{"formula": "Cu3Co", "sg": "Immm", "xc": "N12", "net moment [μB/atom]": 0.30}
{"formula": "orthorhombic Co6GeMn5", "sg": "#71", "xc": "PET-OMat-S (machine-learned potential)", "volume [Å³/atom]": 11.5}
{"formula": "BeCd2SSe2", "sg": "Cm", "xc": "HSE06", "mean electron mass [m_e]": 0.17}
{"formula": "Rh5InAl4", "sg": "P4/mmm", "xc": "HSE06", "remark": "doubtful: it includes the strain energy of another functional's geometry", "energy of formation [eV/atom]": -1.22}
{"formula": "ScGe2", "sg": "Cmcm", "case": "-0.8% biaxial strain in the (001) plane", "xc": "HSE06", "density of states within about 0.2 eV of the Fermi level [states/eV per atom]": 0.302, "energy relative to the unstrained cell [meV/atom]": 1.156, "mean in-plane stress, positive in tension [GPa]": -1.433}
{"formula": "tetragonal BiIn2P", "sg": "#115", "xc": "LDA", "elastic constant C44 [GPa]": 23.12, "Poisson's ratio (Hill average)": 0.329, "longitudinal speed of sound in a polycrystal [km/s]": 3.483, "transverse speed of sound in a polycrystal [km/s]": 1.759, "elastic Debye temperature [K]": 187.5}
{"formula": "monoclinic MoNbSe6W", "sg": "#8", "case": "under 2 GPa", "xc": "r²SCAN+D3(BJ)", "volume [Å³/atom]": 20.0}
{"formula": "HfZr2GeO8", "sg": "I4/mmm", "xc": "HSE06", "computed smallest direct gap [eV]": 1.126, "median energy of the optical transitions [eV]": 9.338}
{"formula": "orthorhombic AgCNS", "sg": "Pnnm", "case": "+1% biaxial strain in the (001) plane", "measured": "AgCNS (C2/c): band gap 3.4 eV (powder, nanostructure, diffuse reflectance)", "xc": "PBEsol+D3", "computed band gap [eV]": 2.48}
{"formula": "monoclinic Rb2S4SbSc", "sg": "#10", "xc": "HSE06", "energy of formation [eV/atom]": -1.28}
{"formula": "tetragonal Cu3Ni4", "sg": "#139", "case": "under biaxial strain of -0.75% in the (001) plane", "xc": "MACE-MPA-0 (machine-learned potential)", "energy relative to the unstrained cell [meV/atom]": 0.829, "mean in-plane stress, positive in tension [GPa]": -1.599}
{"formula": "hexagonal Co6PtRh", "sg": "#187", "xc": "PBEsol", "energy of formation [eV/atom]": -0.02}
{"formula": "tetragonal Al2AsCuSe2", "sg": "#119", "case": "same cell size and shape as CuAl2PSe2", "xc": "MS-B86bl", "computed band gap [eV]": 1.13}
{"formula": "orthorhombic Ga2LaPt", "sg": "#63", "xc": "PET-MAD-S 1.6 (machine-learned potential)", "lowest optical phonon at the zone centre (negative if imaginary) [cm⁻¹]": 24.55}
{"formula": "monoclinic INiSr2", "sg": "#11", "xc": "PET-OMat-S (machine-learned potential)", "energy of formation [eV/atom]": -0.71}
{"formula": "trigonal CuF6GaIn", "sg": "#149", "xc": "SCAN", "remark": "doubtful: a missing or small moment may come from starting with too little spin, or none", "density of states within about 0.2 eV of the Fermi level [states/eV per atom]": 0.393}
{"formula": "tetragonal CGe4Pb4Sn", "sg": "#119", "xc": "PBEsol", "energy of formation [eV/atom]": 0.55}
{"formula": "monoclinic CoGeLa2Si", "sg": "#8", "case": "-1.6% uniaxial strain parallel to [100]", "xc": "PET-OMat-S (machine-learned potential)", "energy relative to the unstrained cell [meV/atom]": 1.506, "uniaxial stress, positive in tension [GPa]": -1.304}
{"formula": "orthorhombic AuClS2", "sg": "#20", "xc": "HSE06+D3", "volume [Å³/atom]": 25.2}
{"formula": "cubic TaTiW2", "sg": "#225", "xc": "PET-MAD-S 1.6 (machine-learned potential)", "volume [Å³/atom]": 16.5}
{"formula": "cubic AlFeRuTa", "sg": "#216", "xc": "r²SCAN+rVV10", "volume [Å³/atom]": 13.6}
{"formula": "tetragonal ordered Ba2.5Sr1.5CaZn", "sg": "#107", "case": "I4mm-ordered, unlike-pair fraction 29%", "xc": "PET-OMat-S (machine-learned potential)", "energy relative to the Imm2 order [meV/atom]": 4.005}
{"formula": "monoclinic HfS4Sn", "sg": "#12", "xc": "BEEF-vdW", "volume [Å³/atom]": 25.1}
{"formula": "tetragonal O6SrTa2", "sg": "#123", "xc": "MACE-MPA-0 (machine-learned potential)", "shear modulus (Hill average) [GPa]": 87.58, "Young's modulus (Hill average) [GPa]": 228.1, "elastic constant C11 [GPa]": 387.0, "elastic constant C12 [GPa]": 70.34, "elastic constant C13 [GPa]": 110.0, "elastic constant C33 [GPa]": 378.9}